Crystal, Space group, System, Method, Remark, Result, experimental value
AgRhF4, Cmmm, -, r²SCAN, -, magnetic moment 0.0 μB per atom, -
MnV2O7, P2_1/m, -, r²SCAN+U, -, volume 11 Å³ per atom, -
BaCu2O2, I-42d, -, HSE06, -, calculated least direct gap 3.21 eV, -
Na3WO4Cl, P4/nmm, -, HSE06, -, calculated least direct gap 6.30 eV, -
SrHgSiTe4, C2, -, HSE06, -, calculated band gap 0.9 eV, -
alpha-magnesium sulfate, -, -, HSE06, -, volume 11 Å³ per atom, "volume 11.03 Å³/atom (300 K, diffraction)"
TaTcO4Cl4, Amm2, compare: elements, BEEF-vdW, relaxed again to a volume 10% larger than its try's, formation energy in BEEF-vdW -1.500 eV per atom; spread of the formation energy over BEEF-vdW's ensemble 0.204 eV per atom, -
yttrium disulfide, P2_1/c, -, r²SCAN, -, magnetic moment 0.0 μB per atom, -
K2NiF4-type barium orthoplumbate, -, -, r²SCANh, -, formation energy -2.2 eV per atom, -
Gd6WO12, R-3, -, r²SCAN+U, -, largest atomic moment 6.83 μB; magnetisation 0.00 T; lead of parallel spins over the best other order -5 meV per magnetic atom, -
Ba2HfReO6, Fm-3m, -, r²SCAN, -, density 8.79 g/cm³; cohesive energy 6.49 eV/atom, -
CaGe(PO4)2, C2/c, -, G0W0 with the Bethe-Salpeter equation (from r²SCAN), "estimated for the indirect exciton, with the direct one at 7.04 eV", calculated optical gap by G0W0 and the Bethe-Salpeter equation 6.81 eV, -
Cs3Sb7, P6_3mc, -, r²SCAN, -, volume 68 Å³ per atom, -
CaVSiO5, Cc, -, r²SCAN+U, -, volume 11 Å³ per atom, -
CuAuI2, P2_1/m, -, HSE06, -, calculated band gap 1.8 eV, -
Cs2HBr, R-3m, -, r²SCAN+rVV10, -, calculated band gap 3.4 eV, -